{"compound": "Na2Ga2SSe3", "space_group": "C2", "method": "DFT-PBEsol", "E_form [eV per atom]": -0.86}
{"compound": "InGaAl3P5", "space_group": "Imm2, no. 44", "system": "-1% biaxial strain in the (001) plane", "method": "MACE-MPA-0+D3(BJ) (machine-learned potential)", "average volume per atom [Å^3/atom]": 21.1}
{"compound": "Hf2RuAu", "space_group": "Fm-3m, no. 225", "method": "DFT-PBEsol", "E_form [eV per atom]": -0.47}
{"compound": "MoCl3", "space_group": "R-3c, no. 167", "experimental value": "MoCl3 (C2/c): volume 22.32 Å³/atom (diffraction)", "method": "DFT-HSE06", "remark": "not the ground state", "average volume per atom [Å^3/atom]": 22.9}